ScPb2NbO6 (Amm2), +2% biaxial strain in the (100) plane | HSEsol | computed band-gap energy: 3.8 eV; vs lab value: unstrained ScPb2NbO6 (alloy, Pm-3m): band gap = 3.2 eV (optical absorption edge)
TlAlF₄ (thallium tetrafluoroaluminate) (P4/mmm), -1.5% uniaxial strain along [001] | RPBE | computed band-gap energy: 4.5 eV
intermetallic Cd₃Ga₅ (Pmm2) | r2SCAN | computed band-gap energy: 0.0 eV
lanthanum lead tantalum oxide LaPb₂TaO₆ (C2/m), +2.4% biaxial strain in the (001) plane | LAK | computed band-gap energy: 2.4 eV
lead calcium titanium oxide PbCaTi₂O₆ (I-42m) | PBE0 | computed band-gap energy: 3.8 eV
ordered Sn₀.₄Ge₀.₃Si₀.₃ (Imm2), +1.5% uniaxial strain along [001] | PBE | computed band-gap energy: 0.0 eV
Si4C3Ge (P3m1) | rVV10 | computed band-gap energy: 0.0 eV
ordered AlP₀.₅As₀.₂₅Sb₀.₂₅ (Pmm2), +2% uniaxial strain along [010], other dimensions held | r2SCAN | computed band-gap energy: 0.8 eV
alpha-manganese monotelluride, +2.4% biaxial strain in the (0001) plane, other dimensions held | WC (remark: doubtful: the gap is so narrow that the bands may be crossed or inverted) | computed band-gap energy: 0.1 eV; vs lab value: unstrained MnTe (hexagonal, P63/mmc): optical gap = 1.25 eV (300 K, optical absorption and reflection)
Ge₂BiSbTe₅ (Cm) | rev-vdW-DF2 (remark: doubtful: the gap is so narrow that the bands may be crossed or inverted) | computed band-gap energy: 0.1 eV
HfZr2O6 (Immm), at 4.5 GPa | PBE | computed band-gap energy: 3.4 eV
Bi3V3N8 (Pm), -1.2% uniaxial strain along [100] | PBE (remark: doubtful: the k-points may have missed a band edge, or a crossing of bands) | computed band-gap energy: 0.8 eV
iridium gold aluminum boride Ir₃AuAlB₇ (Pm) | rSCAN | computed band-gap energy: 0.0 eV
R8 elemental silicon, -1% biaxial strain in the (0001) plane | PBE | computed band-gap energy: 0.0 eV; vs lab value: unstrained Si (diamond structure, Fd-3m): band gap = 1.1 eV (0 K)
Na2AgF4 (Cmmm) | PBEsol | computed band-gap energy: 0.0 eV
niobium tungsten molybdenum sulfide NbWMo₂S₈ (P-6m2), at 1.5 GPa | GFN1-xTB (tight binding) | computed band-gap energy: 0.0 eV